First-principles data

Within PET-OMAD-S (machine-learned potential), HgZn7S6Se2 (space group P3m1) is found to have an atomic volume of 21 Å3/atom.
Within mBJ, Al5AsSb4 (space group R3m) is found to have a directionally averaged hole effective mass (harmonic mean) of 0.254 m0.
ramsdellite-type titania (pressurized to 10 GPa) was studied in HISS, where its atomic volume equals 10 Å3/atom. Measurements on TiO2 (Pnma) at ambient pressure find a volume of 11.43 Å³/atom (diffraction).
YCuMo2O8 (space group P-1) was studied in evGW0@r²SCAN, where its calculated direct gap E_g,dir equals 1.945 eV.
Within HSE, Fe4W (space group I4/mmm) is found to have a calculated E_g of 0.0 eV.
ZnMg3Se3Te (space group Pm) was studied in r²SCAN, where its theoretical density equals 3.861 g/cm3, its average nearest-neighbor distance ⟨d_NN⟩ equals 2.542 angstrom, its a equals 6.899 angstrom, its b-axis length equals 4.260 angstrom, its cell length c equals 7.357 angstrom and its interaxial angle β in the conventional cell equals 90.29 deg.
AgBS2 (space group C2/c) ((001) biaxial strain, ε = -2%) was studied in rVV10, where its lowest ω_opt(Γ) (< 0 if imaginary) equals 47.30 1/cm.
Within GGA-PBEsol, cassiterite (stannic oxide) ((100) biaxial strain, ε = +2%) is found to have a strain-induced change in total energy of 7.492 meV per atom and a mean in-plane stress (negative in compression) of 5.038 GPa.
CoFeBa4O6 (space group C2/m) was studied in r²SCAN (remark: doubtful), where its directionally averaged hole effective mass (harmonic mean) equals 0.691 m0.
Within r²SCAN+D3(BJ)-ATM, Sc2PN (space group P4/mmm) is found to have an atomic volume of 15 Å3/atom.
LiNbO3-type magnesium metatitanate (space group R3c) (uniaxial strain ε = -1.5% along [0001]) was studied in PBEsol+U, where its calculated E_g equals 3.7 eV. Measurements on unstrained MgTiO3 (R-3) find a band gap of 3.7 eV (298 K).
Al2GaP3 (space group P3m1) (uniaxial strain ε = -2.4% along [0001]) was studied in r²SCAN, where its strain-induced change in total energy equals 6.347 meV per atom and its σ_uniaxial (tensile > 0) equals -4.034 GPa.
Within rVV10, NiPtO4 (space group C2/m) is found to have a ΔH_f of -0.7 eV per atom.
MgCu4Zn2Ga (space group P4/mmm) was studied in GGA-PBEsol, where its B_0 equals 115 GPa.
Within PET-MAD-S 1.6 (machine-learned potential), Cu3WMo2Ti3Hf3 (space group Imm2) is found to have an atomic volume of 16 Å3/atom.
Within MACE-MPA-0 (machine-learned potential), Al2CS (space group I-42d) (remark: without LO-TO splitting) is found to have a highest Γ-point phonon frequency of 644 1/cm.
PtWGe (space group P4/nmm) was studied in WC, where its average DOS within approximately ±0.2 eV of the Fermi level equals 0.684 states/eV per atom.
Within optB88-vdW, IrCdRbBr4Cl2 (space group C2) ((100) biaxial strain, ε = +1.2%) is found to have an atomic volume of 33 Å3/atom.
Within GGA-PBEsol, LiAgSO4 (space group I-4) is found to have a B_0 of 48 GPa.
Within HSE, LuRhH6 (space group R-3m) (remark: doubtful: it includes the strain energy of another functional's geometry) is found to have a ΔH_f of -0.4 eV per atom.
Within MACE-MPA-0 (machine-learned potential), AuGeAs2 (space group C2/m) ((100) biaxial strain, ε = +2%) is found to have a lowest ω_opt(Γ) (< 0 if imaginary) of 51.27 1/cm.
In2Cu3 (space group C2/m) was studied in PET-OMAD-S (machine-learned potential) (remark: doubtful: it relaxed to a cell whose proportions differ from the given one's by over 8%), where its arithmetic mean of the Voigt and Reuss shear moduli equals 17.53 GPa, its Hill-averaged Young's modulus equals 48.97 GPa, its polycrystalline Poisson's ratio ν (Hill average) equals 0.397, its polycrystalline longitudinal sound velocity equals 3.450 km s⁻¹, its isotropic aggregate V_S equals 1.428 km s⁻¹ and its Debye temperature (elastic) equals 190.0 K.
SnSr2Te3Se (space group Ama2) was studied in PBEsol0+SOC, where its calculated direct gap E_g,dir equals 2.573 eV.
Within vdW-DF2, AgCoBa2C (space group P4/mmm) (pressurized to 3 GPa) (remark: without LO-TO splitting) is found to have a highest Γ-point phonon frequency of 607 1/cm.
VBaN3 (space group Cmcm) was studied in BEEF-vdW, where its average DOS within approximately ±0.4 eV of the Fermi level equals 0.225 states/eV per atom.
MgGa2SiN4 (space group I-42m) was studied in r²SCAN, where its a equals 4.540 angstrom, its cell length c equals 8.515 angstrom, its theoretical density equals 4.690 g/cm3, its average nearest-neighbor distance ⟨d_NN⟩ equals 1.842 angstrom, its distance from silicon to the closest atom in its first coordination shell equals 1.752 angstrom and its longest Si bond length in the first coordination shell equals 1.752 angstrom.
Within HISS+SOC, In4P3Sb (space group Pmm2) is found to have a calculated E_g of 0.9 eV.
Within MACE-MPA-0 (machine-learned potential), Sr2SnSe3 (space group P-3m1) is found to have a B_0 of 42 GPa.
Within LDA, ZnCuRbSe2 (space group Cmme) is found to have an atomic volume of 24 Å3/atom.
Al2BNP2 (space group Cm) was studied in LDA (remark: doubtful: it includes the strain energy of another functional's geometry), where its ΔH_f equals -0.7 eV per atom.
Within HSE, Al2In3N4As (space group R3m) ((10-10) biaxial strain, ε = -2%) is found to have a calculated E_g of 0.0 eV.
MgGa2Te4 (space group P-42m) was studied in MS2, where its calculated direct gap E_g,dir equals 1.012 eV.